{"formula": "vanadium palladium silicide VPdSi", "sg": "Pnma", "xc": "r2SCAN", "cell volume per atom [A^3/atom]": 14}
{"formula": "sodium titanium vanadium oxide NaTi₂VO₆", "sg": "Amm2", "xc": "r2SCAN", "cell volume per atom [A^3/atom]": 12}
{"formula": "molybdenum oxide MoO₃", "sg": "P6₃", "xc": "HSE06", "cell volume per atom [A^3/atom]": 12, "experiment": "MoO3 (Pnma): volume 12.69 Å³/atom (diffraction)"}
{"formula": "TlBa2NbO6", "sg": "C2/m", "xc": "r2SCAN", "cell volume per atom [A^3/atom]": 15}
{"formula": "titanium tungsten nickel boride Ti₂W₄Ni₃B₆", "sg": "Immm", "xc": "r2SCAN", "cell volume per atom [A^3/atom]": 10}
{"formula": "FeAgOBr₂", "sg": "P2₁/c", "xc": "r2SCAN+U+rVV10", "cell volume per atom [A^3/atom]": 22}
{"formula": "NH₄FeF₄", "sg": "I-4c2", "xc": "r2SCAN", "cell volume per atom [A^3/atom]": 9}
{"formula": "BiPdO3", "sg": "Cmcm", "xc": "r2SCAN+rVV10", "cell volume per atom [A^3/atom]": 13}
{"formula": "manganese iron cobalt phosphide Mn₃FeCo₄P₄", "sg": "Pm", "xc": "PBE", "cell volume per atom [A^3/atom]": 11}
{"formula": "lithium copper fluoride LiCu₂F₄", "sg": "C2/m", "xc": "r2SCAN", "cell volume per atom [A^3/atom]": 11}
{"formula": "calcium manganese sulfide Ca₃MnS₄", "sg": "R-3m", "xc": "r2SCAN", "cell volume per atom [A^3/atom]": 22}
{"formula": "Cs2AgFeBr6", "sg": "Fm-3m", "xc": "HSE06", "cell volume per atom [A^3/atom]": 32}